DFT results

Q: What does PBEsol give for Mn6BSi2 (space group P-62m) (spins ferromagnetic)?
A: The cell volume per atom is 10.4 Å3/atom.

Q: What does r2SCAN give for Rb2PdPtO4 (space group Amm2, no. 38)?
A: The formation energy is -1.02 eV atom⁻¹.

Task: estimate the AM05 result for full-Heusler VFe<sub>2</sub>Al (-0.5% equibiaxial strain in (001)).
Answer: density of states N(E) averaged over approximately E<sub>F</sub> ± 0.2 eV 0.117 states/eV per atom

Task: estimate the PET-OMat-S (machine-learned potential) result for Nb3CrAl2C2 (space group P3m1).
Answer: lowest optical phonon frequency at Γ (imaginary shown as negative) 83.26 cm⁻¹

Q: What does HSE06 give for TiMoReS<sub>6</sub> (space group Cm, No. 8)?
A: The calculated band-gap energy is 0.00 eV.

Task: estimate the MS-PBEl result for W<sub>2</sub>SnTe<sub>4</sub>Se<sub>2</sub> (space group P3m1, No. 156) (remark: doubtful: it includes the strain energy of another functional's geometry).
Answer: formation energy -0.03 eV atom⁻¹

Q: What does HSE06 give for SnGe2C3Si2 (space group P1) (-1.2% biaxial strain in the (001) plane)?
A: The unit cell dimension a is 4.808 angstrom, the lattice parameter b is 4.818 angstrom, the lattice constant c is 5.833 angstrom, the theoretical density is 5.287 g/cm³, the mean nearest-neighbour distance is 1.998 angstrom and the smallest first-neighbour distance of silicon is 1.896 angstrom.

Task: estimate the HSE06 result for Zr<sub>2</sub>MnIr<sub>2</sub>RhAl<sub>2</sub> (space group P-4m2, No. 115).
Answer: formation energy -0.83 eV atom⁻¹

Task: estimate the HSE06 result for Be<sub>2</sub>Zn<sub>3</sub>S<sub>5</sub> (space group R3m, No. 160) (uniaxial strain ∥ [0001]: +1.2%).
Answer: unit cell dimension a 3.657 angstrom, lattice constant c 45.86 angstrom, theoretical density 3.512 g/cm³, mean nearest-neighbour distance 2.212 angstrom, smallest first-neighbour distance of beryllium 2.094 angstrom and longest Be–neighbour distance in the first coordination sphere 2.211 angstrom

Q: What does r2SCAN+rVV10 give for C<sub>10</sub>H<sub>4</sub>F<sub>2</sub>O<sub>2</sub>S (space group Pnma, No. 62)?
A: The m<sub>e</sub>* is 2.47 mₑ.

Task: estimate the PBEsol result for RuPtNi4 (space group C2/m).
Answer: cell volume per atom 11.7 Å3/atom

Task: estimate the HSE06 result for NaGaCr<sub>2</sub>O<sub>8</sub> (space group C2/m, No. 12) (+2.4% equibiaxial strain in (100)).
Answer: longest Ga–neighbour distance in the first coordination sphere 1.995 angstrom and strain along the (100) plane normal -1.497 %

Experimentally, Pt3Sn (Pm-3m) has a volume of 16.00 Å³/atom (diffraction).
Q: What does LDA give for L12 Pt<sub>3</sub>Sn (space group Pm-3m, No. 221)?
A: The cell volume per atom is 15.9 Å3/atom.

Q: What does PBEsol give for CdZnS<sub>2</sub> (space group P-4m2, No. 115) (+1.6% equibiaxial strain in (110))?
A: The calculated direct band gap is 1.259 eV.

Q: What does PBEsol give for Ag<sub>5</sub>Al<sub>4</sub> (space group P-1, No. 2) (uniaxial strain ∥ [001]: -1.5%)?
A: The density of states N(E) averaged over approximately E<sub>F</sub> ± 0.2 eV is 0.199 states/eV per atom, the E(ε) − E(0) is 1.690 meV per atom and the uniaxial stress (+ tensile, − compressive) is -2.311 GPa.

Task: estimate the PBEsol result for SrGeF (space group R-3m, No. 166).
Answer: Debye temperature from elastic constants 330.4 K